Computed values

Formula & Symmetry & System & Method & Remark & Result & experiment \\
\hline
ordered Mg₀.₂₅Cd₀.₇₅O & Amm2 & (0 1 0) slab, film thickness 12.9 Å & GGA-PBEsol & - & calculated band gap 0.55 eV & - \\
MoN & P3m1 & - & LDA & - & density of states within about 0.4 eV of the Fermi level 0.527 states/eV per atom & - \\
MnP-type PdSi & Pnma & (100) surface, 8.4 Å film & GGA-PBE & - & density of states within about 0.2 eV of the Fermi level 0.377 states/eV per atom & - \\
SnPtS₄ & C2/m & 2D sheet, 2L & PET-OMat-S+D3(BJ) (machine-learned potential) & - & cleavage energy 0.36 J/m2 & - \\
TiMoFe2 & P4/mmm & (110) surface, 8.3 Å film & LDA & doubtful & work function 4.80 eV & - \\
LaRhGe3 & Fmm2 & neutral Ge vacancy (4-fold site), under +1.2% of biaxial strain in the (110) plane (on the ordered crystal's own axes), 25-atom cell, from the pure elements & optB88-vdW & doubtful: it includes the strain energy of another functional's geometry & formation energy 1.34 eV & - \\
ScBiO₂Se & Cmcm & - & r²SCAN & - & formation energy -2.07 eV/atom & - \\
ordered Sc₀.₂₅In₀.₂₅Al₀.₅N & P3m1 & (11-20) slab, film thickness 6.6 Å & r²SCAN+D3(BJ) & - & surface energy 1.82 J/m2 & - \\
ZrSnS₂Se₂ & Pm & neutral Sn-on-Se antisite defect (next to 2 Sn and 1 Zr), supercell size: 24 atoms, reference: pure elements & GGA-PBE & doubtful: it includes the strain energy of another functional's geometry & formation energy 0.62 eV & - \\
CoCuAl & F-43m & (1 1 0) slab, film thickness 7.7 Å & GGA-PBEsol & - & work function 4.45 eV & - \\
LiPt₃CdZn₃ & P-4m2 & neutral vacant Zn site (next to 2 Cd, 2 Li, 6 Pt and 2 Zn), 32-atom supercell & GGA-PBEsol & - & density of states within about 0.4 eV of the Fermi level 0.338 states/eV per atom & - \\
Gd₂O₂Se & I4/mmm & (1 0 1) slab, film thickness 10.9 Å & GGA-PBEsol & - & electron affinity 1.70 eV & - \\
Pb₃C₂Ge & P3m1 & - & r²SCAN & doubtful: it includes the strain energy of another functional's geometry & formation energy 1.14 eV/atom & - \\
ferroelectric LiTaO3 & R3c & - & PET-OMat-S (machine-learned potential) & - & volume 10.8 Å³/atom & volume = 10.56 Å³/atom (diffraction) \\
ordered Hg₀.₅Cd₀.₅Se₀.₅Te₀.₅ & R3m & (11-20) slab, film thickness 4.6 Å & PBE+D3 & - & calculated band gap 1.76 eV & - \\
Li₃Mg₃Ag₂ & Amm2 & Cd-on-Li substitution (site 1 of 2), substitution level 1/12 & GGA-PBEsol & - & lattice constant a 4.804 Å; lattice constant b 5.864 Å; lattice constant c 10.26 Å; mean distance from the doped site to its 12 nearest neighbours 2.951 Å; change in volume per atom 0.226 % & - \\